SevenNet-0 (machine-learned potential) predicts that the (110) surface of Hf2ZrCN2 [I4mm] (4.5 Å film) has a surface energy γ of 1.29 J/m².

r²SCAN gives a (111)-oriented film of SrH₂ (strontium dihydride) (about 10 Å thick, with bromine in place of the outermost hydrogen) an E_vac − E_CBM of 4.64 eV.

GGA-PBE predicts that trigonal barium strontium oxide BaSr₂O₃ [P3̄m1] has a calculated min. direct gap of 2.650 eV.

GGA-PBE gives an As substitutional on S (As(S)) in wurtzite cadmium monosulfide (1 in every 18 substituted) an a-axis lattice constant of 4.201 angstrom, a length of lattice vector c of 6.899 angstrom, an average bond length at the dopant site (4 nearest neighbors) of 2.632 angstrom and a ΔV/V (per-atom volumes) of 0.741 %.

LDA predicts that rock salt tin monoarsenide has a density of electronic states g(E) within roughly 0.4 eV on either side of the Fermi level of 0.354 states/eV per atom.

GGA-PBEsol predicts that orthorhombic Ga₂Al₂SbAs₃ [Fmm2] (remark: doubtful) has a total (electronic + ionic) dielectric constant of 15.5.

PBE+D3(BJ) gives monoclinic tantalum tin selenide TaSnSe₄ [P2/m] an average interlayer spacing of 5.907 angstrom.

GGA-PBE predicts that cubic Hf₄Si₃GeO₁₆ [P4̄3m] has a heat of formation of -2.94 eV atom⁻¹.

GGA-PBEsol gives a neutral Ti vacancy (V(Ti)) (site 3 of 3) in monoclinic beryllium hafnium titanium silicide Be₄HfTi₃Si₄ [P2/m] (calculated in a cell of 24 atoms) an average outward relaxation of the first-neighbor shell around the defect of -0.046 angstrom and a greatest distance moved by any host atom of 0.132 angstrom.

GGA-PBEsol gives monoclinic Y₂Ge₂O₇ (yttrium digermanate) [C2/m] a ρ of 4.694 g/cc, a mean NN distance of 1.842 angstrom, an a-axis lattice constant of 6.964 angstrom, a lattice parameter b of 9.118 angstrom, a length of lattice vector c of 4.958 angstrom and a lattice angle β of the conventional cell of 102.1 degrees.

r²SCAN predicts that the (101) surface of LaRu2P2 [I4/mmm] (11.3 Å film) has a work function Φ of 4.67 eV.

HSE gives a (100)-oriented monoclinic Te₅Se surface [C2] (17.6 Å thick layer) a calculated VBM–CBM gap of 0.86 eV.

HSE06@PBE predicts that the (0001) surface of low quartz (silicon(IV) oxide) (7.3 Å thick layer) has a calculated min. direct gap of 5.684 eV. As measured, bulk SiO2 (P42/mnm) has an optical gap of 8.75 eV (single crystal, 290 K, optical absorption threshold).

GGA-PBE gives a (0001)-oriented hexagonal niobium disilicide surface (4.4 Å thick layer) (remark: doubtful: it includes the strain energy of another functional's geometry) a surface energy γ of 2.19 J/m².

GGA-PBE predicts that a (101̄0)-oriented wurtzite aluminium nitride surface (8.1 Å thick layer) has a valence band maximum below the vacuum level of 5.64 eV. When AlN (P63mc) is measured, the ionisation energy is 9.5 eV (air-exposed epitaxial film, unchanged after sputter and anneal, synchrotron ARUPS).

EAM (force field) predicts that the (11-20) surface of L11 PtPd [R-3m] (6.9 Å film) has a surface energy γ of 2.21 J/m².

MS2 predicts that a (010)-oriented film of ordered Mg₀.₅Zn₀.₅O (thickness ≈ 11 Å, indexed as {10-10} in the underlying hexagonal cell, Sn substituted for the outermost Mg) has an E_vac − E_CBM of 3.50 eV.

r²SCAN predicts that a neutral N vacancy (V(N)) in δ′-dititanium nitride (30-atom host supercell, N-rich regime) has a formation energy of 4.83 eV.

GGA-PBEsol predicts that a Sn substitutional on Ga (Sn(Ga)) in cubic Ga₄AsN₃ [P4̄3m] (1 in every 16 substituted) has an a-axis lattice constant of 4.827 angstrom, an average bond length at the dopant site (4 nearest neighbors) of 2.218 angstrom and a ΔV/V (per-atom volumes) of 1.791 %.

HSE06@PBE gives a (110)-oriented rock salt sodium bromide surface [Fm3̄m] (16.7 Å thick layer) a calculated VBM–CBM gap of 4.82 eV. In the lab, bulk NaBr (Fm-3m) shows a band gap of 7.4 eV.

PBE+D3(BJ) predicts that monoclinic NbWSe₂S₂ [Pm] (remark: doubtful) has a density of electronic states g(E) within roughly 0.4 eV on either side of the Fermi level of 0.455 states/eV per atom.

SevenNet-0 (machine-learned potential) predicts that InGaScAlO6 [Cm] has a Voigt–Reuss–Hill shear modulus of 58.67 GPa, a Young's modulus (Voigt–Reuss–Hill average) of 154.4 GPa, an ω_max(Γ) of the simulation cell of 729.3 cm⁻¹, a formation energy referenced to the Cm phases of InGaAl₂O₆ and InGaSc₂O₆ of -46.33 meV per atom, a VRH Poisson's ratio of 0.315 and a speed of sound (longitudinal, polycrystalline) of 6.736 km s⁻¹.

GGA-PBEsol gives a P substitutional on C (P(C)) (next to 4 Mo and 2 W) in orthorhombic ordered W₀.₅Mo₀.₅C [Pmm2] (6.25% P substitution) a density of electronic states g(E) within roughly 0.4 eV on either side of the Fermi level of 0.178 states/eV per atom.

LDA predicts that a (100)-oriented orthorhombic Ti-Mo-Cu compound TiMoCu₂ surface [Pmn2₁] (8.8 Å thick layer) has a density of electronic states g(E) within roughly 0.2 eV on either side of the Fermi level of 0.919 states/eV per atom.